First-principles data

Calculations on TiO2 (I41/amd, #141) with PBE0 yield a calculated energy band gap of 5.70 eV. Experimentally, TiO2 (phase not stated) has a band gap of 3.2 eV (bulk).
Calculations on Ru5CoNi2 (I4/mmm, #139) with OFR2 yield a calculated energy band gap of 0.00 eV.
Calculations on LiLaPt2Al2 (P-3m1, #164) with HSE06 hybrid DFT (remark: without LO-TO splitting) yield a highest optical phonon frequency at Γ of 411 cm^-1.
Calculations on Au2AlFeO4 (R-3m, #166) with r2SCAN meta-GGA yield an aggregate shear-wave velocity V_S of 2.550 km/s and a Debye temperature (elastic) of 375.4 K.
Calculations on Pt4AuZn3 (I4/mmm, #139) with DFT (PBEsol) yield a DOS near E_F (about ±0.2 eV) of 0.305 states/eV per atom.
With r2SCAN meta-GGA, we obtain for Sc3GaAl4N8 (Cm, #8) (+2% (010) biaxial strain) a calculated energy band gap of 3.42 eV.
Calculations on URuB4 (Cmmm, #65) (+3% [001] uniaxial strain, lateral dimensions fixed) with HSEsol yield a DOS near E_F (about ±0.4 eV) of 0.333 states/eV per atom.
Calculations on C10H14O4Pt (P-1, #2) (+1% (001) biaxial strain) with rVV10 yield a volume per atom of 9.3 Å³ per atom. When unstrained C10H14O4Pt (P-1) is measured, the volume is 9.54 Å³/atom (200 K, diffraction).
With MACE-MPA-0 (machine-learned potential), we obtain for Cd2Hg2SeTe3 (P3m1, #156) a stiffness matrix element C44 of 10.55 GPa, a Hill-averaged Poisson ratio of 0.339, an isotropic aggregate V_P of 2.824 km/s, an aggregate shear-wave velocity V_S of 1.395 km/s and a Debye temperature (elastic) of 142.0 K.
With HSE06 hybrid DFT, we obtain for stannite Ag2ZnSiSe4 (I-42m, #121) a calculated energy band gap of 1.42 eV.
With r2SCAN meta-GGA, we obtain for TiW2Mo4Al (R3m, #160) (ordered R3m structure with 75% unlike-atom pairs) a DOS near E_F (about ±0.4 eV) of 0.799 states/eV per atom and an energy measured from that of the R-3m ordering with an unlike-pair fraction of 100% of 5.793 meV/atom.
Calculations on Sr6In2O (Fm-3m, #225) with DFT-LDA (remark: doubtful: it includes the strain energy of another functional's geometry) yield a formation energy of -0.89 eV atom⁻¹.
Calculations on HfZrTi2Pd4Cu4Al4 (I-42m) with TASK yield a DOS near E_F (about ±0.4 eV) of 0.397 states/eV per atom.
Calculations on W2Fe3Si (P63/mmc, #194) (parallel (FM) spin order) with DFT (PBEsol) yield a cell parameter a of 4.697 angstrom, a length of lattice vector c of 7.561 angstrom, a ρ_calc of 12.95 g/cm³ and a mean nearest-neighbour distance of 2.442 angstrom.
With rigid-ion Morse (force field), we obtain for Zn4SiGe3O12 (Cm) (+3% biaxial strain in the (010) plane) an E_strained − E_unstrained of 5.690 meV/atom and an average in-plane stress (tensile positive) of 1.884 GPa.
With HSE06 hybrid DFT, we obtain for Sr4In2Au6Sn3Ge5 (Fmm2) a calculated energy band gap of 0.00 eV.